Calculated properties

| compound | symmetry | system | method | volume [Å³ per atom] | expt. |
|---|---|---|---|---|---|
| In2Ga4As3Sb3 | P3m1 | - | PBEsol | 27 | - |
| Ga3InP4 | P3m1, #156 | - | HSE06 | 22 | - |
| AlAs2Ga3P2 | Cm, #8 | - | PBEsol | 21 | - |
| Ba2SeTe | R-3m, #166 | - | PET-OMat-S (machine-learned potential) | 41 | - |
| Al5PtTiW | Pmm2, #25 | - | r2SCAN+rVV10 | 15 | - |
| O8Ru3W | Immm, #71 | - | r2SCAN+D3(BJ)-ATM | 11 | - |
| Ba2CaTa2O8 | R-3m | - | SevenNet-0 (machine-learned potential) | 17 | - |
| In2SeTe | P1, #1 | - | rVV10 | 31 | - |
| AsHf2Nb | P4/mmm, #123 | - | SCAN+rVV10 | 18 | - |
| GaSm2Zn | P4/mmm, #123 | - | PBEsol | 24 | - |
| beta-cristobalite silicon dioxide | I-42d, #122 | +1% strain applied along the [110] axis | r2SCAN | 15 | unstrained SiO2 (P3121): volume = 12.58 Å³/atom (diffraction) |
| Ir2AuZn3 | P4/mmm | - | LDA | 14 | - |